DFT results

When oxygen replacing nitrogen (O_N) (next to 2 In and 4 Sc) in ordered Sc0.5In0.5N [P4/mmm] (1 in every 16 substituted) is calculated with GGA-PBEsol, the substitution energy E_sub is -2.54 eV.
We ran GGA-PBEsol on a (010) slab of GeSi4C [Imm2] (slab thickness = 3.7 Å) and found that its DOS near EF (about ±0.2 eV) is 0.377 states/eV per atom.
We ran HSE06 hybrid DFT on a (10-10) slab of wurtzite HgTe [P63mc] (slab thickness = 16.0 Å) and found that its EA is 4.45 eV. Measurements on HgTe (F-43m) find an electron affinity of 5.5 eV.
We ran GGA-PBE on a (001) slab of Hf2Au [I4/mmm] (slab thickness = 11.7 Å) and found that its vacuum work function is 4.02 eV.
When a two-dimensional (2D) nanosheet of ordered GaSe0.5S0.5 [P3m1] (2L) is calculated with HSE06@PBE, the VBM depth below vacuum is 6.04 eV.
We ran EAM (force field) on Ti2AgCu [P4mm] (remark: doubtful: it relaxed to a cell whose proportions differ from the given one's by over 8%) and found that its Hill shear modulus is 28.42 GPa, its Young's modulus E in the Hill approximation is 77.66 GPa, its elastic stiffness constant C11 is 106.0 GPa, its elastic stiffness constant C12 is 84.93 GPa, its elastic stiffness constant C13 is 97.30 GPa and its elastic stiffness constant C33 is 115.5 GPa.
When a neutral germanium vacancy (V_Ge) (site 3 of 5) in ordered Ge2.5Si0.5N4 [Pm] (28-site supercell) is calculated with PBE+D3(BJ), the theoretical maximum bandgap in the neighbourhood of the Fermi energy is 1.663 eV and the theoretical E_LUMO − E_HOMO is 0.000 eV.
We ran HSE06 hybrid DFT on a neutral gallium vacancy (V_Ga) in InGaS3 [R3c] (40-site supercell) and found that its theoretical maximum bandgap in the neighbourhood of the Fermi energy is 1.079 eV and its largest atomic spin magnetic moment is 0.262 μB. Experiment gives undoped InGaS3 (P61) a band gap of 2.73 eV (imaging spectroscopic ellipsometry).
We ran GGA-PBEsol on Pd2InSb [Pmn21] and found that its DOS near EF (about ±0.2 eV) is 0.270 states/eV per atom.
When a (100) slab of Ti4CN [C2/m] (slab thickness = 8.9 Å) is calculated with GGA-PBE, the vacuum work function is 3.82 eV.
When the (11-20) surface of HfMoCN [P3m1] (6.0 Å film) is calculated with r2SCAN meta-GGA, the theoretical E_gap is 0.00 eV.
When Sn2PbSi3Ge6 [Cm] is calculated with BLYP (remark: doubtful: it includes the strain energy of another functional's geometry), the ΔE_mix vs. Cm SnSiGe2 and Cm PbSiGe2 is 4.394 meV per atom.
When BaSrTi2O6 [Fm-3m] is calculated with GGA-PBE, the one-third of the trace of the high-frequency dielectric tensor is 6.561, the n∞ (orientational average) is 2.562 and the optical anisotropy Δn (ne − no) is 0.000. As measured, Ba0.5Sr0.5TiO3 (alloy, Pm-3m) has an electronic permittivity of 5.43 (298 K, square of refractive index, film deposited at 25% OMR, refractive index squared) and a refractive index of 1.97 (film, at 800 nm).
When arsenic replacing tellurium (As_Te) in Hf3Se4Te2 [P-3m1] (1 in every 8 substituted) is calculated with PET-OMat-S (machine-learned potential) (remark: doubtful: it includes the strain energy of another functional's geometry), the substitution energy E_sub is 0.77 eV.
We ran GGA-PBEsol on Ga3Al2AsSb4 [Imm2] and found that its K0 is 56 GPa.
When a two-dimensional (2D) nanosheet of Sn3S4Se2 [Cm] (2L) is calculated with HSE06@PBE (remark: doubtful), the EA is 4.89 eV.
When mercury replacing aluminum (Hg_Al) (next to 2 As and 2 P) in ordered AlP0.25As0.75 [Amm2] (1 in every 32 substituted) is calculated with r2SCAN+D3(BJ), the substitution energy E_sub is 2.42 eV.
When Bi4AsTe2Se2Br [Cm] is calculated with HSE06 hybrid DFT (remark: doubtful: it includes the strain energy of another functional's geometry), the ΔE_mix vs. C2/m Bi4AsTe4Br and C2/m Bi4AsSe4Br is -5.562 meV per atom.
We ran GGA-PBE on a (111) slab of cuprite Cu2O (slab thickness = 4.9 Å) and found that its EA is 4.41 eV. When Cu2O (cuprite, Pn-3m) is measured, the electron affinity is 3.3 eV (approximate).
We ran DFT-LDA on a (001) slab of HfZr2N3 [I4/mmm] (slab thickness = 13.7 Å) and found that its DOS near EF (about ±0.2 eV) is 0.333 states/eV per atom.
When neutral antisite indium on the calcium sublattice (In_Ca) (12-fold site) in CaIn [I4/mmm] (32-site supercell) is calculated with vdW-DF-cx, the DOS near EF (about ±0.4 eV) is 0.467 states/eV per atom.
When the (100) surface of Co2ZrSi2 [I4/mmm] (9.3 Å film) is calculated with r2SCAN meta-GGA (remark: doubtful: it includes the strain energy of another functional's geometry), the surface energy σ is 2.83 J/m^2.
We ran DFT-LDA on a two-dimensional (2D) nanosheet of ordered GaTe0.5S0.5 (remark: doubtful) and found that its VBM depth below vacuum is 5.46 eV.
We ran GGA-PBEsol on neutral hydrogen at an interstitial site (H_i) in Au (27-atom cell, chemical potentials of the pure elements) (remark: doubtful) and found that its defect formation energy is 0.63 eV.